compound & symmetry & system & expt. & theory & remark & heat of formation [eV/atom] \\
\hline
Rb4Mg2SnSi & Amm2 & - & - & WC & - & -0.1 \\
PbSiP2 & I-42d & - & - & r2SCAN+SOC & - & 0.0 \\
Zn7S3Te4 & R3m & - & - & r2SCAN & - & -0.7 \\
Sn2GeSi5 & P1 & - & - & MS2 & doubtful: it includes the strain energy of another functional's geometry & 0.2 \\
Pb3ZnTe4 & P-43m & - & - & vdW-DF-C09 & - & -0.1 \\
Pt10AlGaAs2 & I4/mmm & - & - & optB86b-vdW & doubtful: it includes the strain energy of another functional's geometry & -0.4 \\
Zn4NiMnGa2 & P4/mmm & - & - & r2SCAN & not the ground state & 0.0 \\
CsIBr6 & P-1 & - & - & WC & doubtful: it includes the strain energy of another functional's geometry & -0.7 \\
Ba3Cd4Ge2 & C2/m & - & - & PBEsol & - & -0.4 \\
Au6Si & P4/mmm & - & - & BEEF-vdW & - & 0.0 \\
SnGeO4 & I-4 & - & - & PBEsol & - & -1.5 \\
CGa4Cl6O & R3m & - & - & rev-vdW-DF2 & - & -0.9 \\
SrMnZnP & P4/nmm & - & - & r2SCAN & - & -0.6 \\
CsGeO6I & P312 & - & - & MACE-MPA-0 (machine-learned potential) & - & -1.2 \\
Mo4Ru3Al & Pmmm & - & - & MACE-MPA-0 (machine-learned potential) & - & 0.2 \\
CeZnCd & P63/mmc & - & - & PBEsol & - & -0.2 \\
Sn2SiGeO8 & Pmma & - & - & SevenNet-0 (machine-learned potential) & - & -1.8 \\
CaSc2Ni & P4/mmm & - & - & AM05 & doubtful: it includes the strain energy of another functional's geometry & -0.1 \\
Pb3Se4 & C2/m & - & - & PBEsol & - & -0.3 \\
LaInZnTe3 & Cmcm & - & - & BEEF-vdW & doubtful: it includes the strain energy of another functional's geometry & -0.9 \\
CSe2 (carbon diselenide) & Pnma & - & - & PET-OMat-S (machine-learned potential) & doubtful: it includes the strain energy of another functional's geometry & 0.7 \\
Co2MnGa & P4/mmm & P4/mmm order with 67% unlike pairs & Co2MnGa (Fm-3m): formation enthalpy = -120 kJ/mol (powder, 298 K, high-temperature direct synthesis calorimetry) & r2SCAN & - & -0.2 \\
Sc3Sn & Pm-3m & - & - & vdW-DF-C09 & - & -0.5 \\
LaYAl2 & P4/mmm & - & - & PBEsol & - & -0.4 \\